At the PBE+D3 level, Bi4PO4I [C2/m] (remark: doubtful: the gap is so narrow that the bands may be inverted) shows an average electron effective mass of 0.13 m₀.
At the PET-OMat-S (machine-learned potential) level, Laves phase RbBi2 shows an atomic volume of 38 Å3/atom.
At the rigid-ion Morse (force field) level, Ba2SrO3 [P-3m1] shows an atomic volume of 19 Å3/atom.
At the r2SCAN+D3(BJ) level, zirconium trisulphide [P21/m, monoclinic] (under biaxial strain of -1% in the (001) plane) (remark: without LO-TO splitting) shows a top zone-centre optical mode of 539 1/cm. In the lab, unstrained ZrS3 (P21/m) shows a highest zone-centre phonon of 530 cm⁻¹ (298 K, Ag mode, Raman).
At the GLLB-SC level, ordered Ba0.5Sr0.5Mg2P2 [P-3m1, trigonal] shows an average electron effective mass of 0.55 m₀.
At the GGA-PBE level, Sr2TiSnO6 [I4/m, tetragonal] (ε_[001] = +3%, uniaxial) shows a unit cell dimension a of 5.606 angstrom, a unit-cell parameter c of 8.361 angstrom, a volumetric mass density of 5.534 g/cm³, an average nearest-neighbor distance ⟨dNN⟩ of 2.126 angstrom, a d_min(Ti–first shell) of 1.962 angstrom and a longest Ti bond length in the first coordination shell of 2.045 angstrom.
At the r2SCAN meta-GGA level, Ti2AlC MAX phase [P63/mmc] shows an atomic volume of 14 Å3/atom.
According to HSE06 hybrid DFT, titanium trisulphide [P21/m, monoclinic] has a calculated minimum direct energy gap of 1.169 eV. Experiment gives it a band gap of 0.9 eV (77 K, photocurrent spectroscopy).